DFT-HSE06 run on Ru3Pt (Imm2) finished: volume = 13.6 Å³ per atom
MACE-MPA-0 (machine-learned potential) run on InAlTe2 (Cm) finished: volume = 33.7 Å³ per atom
rev-vdW-DF2 run on ordered GaSe0.5S0.5 (R3m) finished: volume = 23.3 Å³ per atom
DFT-PBEsol run on KTlZn2Bi2 (P-3m1) finished: volume = 30.5 Å³ per atom
HSE06+D3(BJ) run on TiSnS2Se2 (Cm), -0.8% uniaxial strain along [010] finished: volume = 21.5 Å³ per atom
DFT-r2SCAN run on SiO2 (P6222), +1.2% uniaxial strain along [0001] finished: volume = 13.7 Å³ per atom [lab value: unstrained SiO2 (P6222): volume = 13.23 Å³/atom (diffraction)]
SevenNet-0 (machine-learned potential) run on TiAg6Al5 (Cmmm) finished: volume = 16.9 Å³ per atom
SG4 run on kesterite copper cadmium germanium selenide (I-4) finished: volume = 22.7 Å³ per atom
WC run on Rb2GeBr2I2 (I4/mmm) finished: volume = 37.6 Å³ per atom
DFT-PBEsol run on Ta9Ir (C2/m), +2% uniaxial strain along [010] finished: volume = 17.3 Å³ per atom
DFT-r2SCAN run on Nb3Mo13 (Amm2), -0.8% biaxial strain in the (001) plane finished: volume = 15.9 Å³ per atom
DFT-PBEsol run on CaScAuSe3 (P21/m) finished: volume = 21.8 Å³ per atom
HSE06+D3(BJ) run on CH7N7O4 (Pc), -1% biaxial strain in the (001) plane (remark: doubtful: the cell isn't fully relaxed) finished: volume = 9.3 Å³ per atom [lab value: unstrained CH7N7O4 (Pc): volume = 9.59 Å³/atom (293 K, diffraction)]
HSE06+D3(BJ) run on C13H17F2N5O2Pt (P-1) finished: volume = 9.6 Å³ per atom
EAM (force field) run on TaW2Al6 (C222) finished: volume = 16.8 Å³ per atom
DFT-r2SCAN run on CSc2 (P-3m1) finished: volume = 18.1 Å³ per atom
PET-OMat-S (machine-learned potential) run on Zn2Hg2SSe3 (R3m) finished: volume = 26.1 Å³ per atom
vdW-DF-cx run on ordered ZnS0.25Te0.75 (P3m1) finished: volume = 26.1 Å³ per atom
AM05 run on Ti3SnO (Pm-3m) finished: volume = 14.4 Å³ per atom
LAK run on VFe3 (Pm-3n) (remark: doubtful) finished: volume = 13.3 Å³ per atom
PET-OMAD-S (machine-learned potential) run on ZrTa3Pt2Ge4 (Cm), -1% uniaxial strain along [001] finished: volume = 16.5 Å³ per atom
DFT-HSE06 run on Mg2BeCd3Te6 (P3m1), -1% biaxial strain in the (0001) plane finished: volume = 32.2 Å³ per atom
PET-OMat-S (machine-learned potential) run on Hf5Co (Cmmm) finished: volume = 20.1 Å³ per atom
r2SCAN+rVV10 run on C5Cl8F4N2O (C2/c) finished: volume = 17.0 Å³ per atom
HSE06+D3(BJ) run on CH3F (P21/c), at 2 GPa (remark: doubtful: the cells may differ in a second way, such as a distortion that only some of them made, so their differences needn't come from the stated change) finished: volume = 7.9 Å³ per atom
mBEEF run on YSc2InP (P4/mmm) finished: volume = 25.3 Å³ per atom
DFT-PBEsol run on Sr10N4SeS3 (P1), -3% biaxial strain in the (010) plane finished: volume = 23.6 Å³ per atom
DFT (LDA) run on KIrTe2 (R-3m) finished: volume = 26.7 Å³ per atom
DFT-r2SCAN run on Ti2FePtCo2Al2 (P-4m2) (remark: doubtful) finished: volume = 13.0 Å³ per atom
EAM (force field) run on Fe3Cu (Cmcm) finished: volume = 12.0 Å³ per atom
DFT-PBEsol run on TlGaF6 (R-3) finished: volume = 13.5 Å³ per atom
rMS-RPBEl run on Cu2Ag (I4/mmm) finished: volume = 13.4 Å³ per atom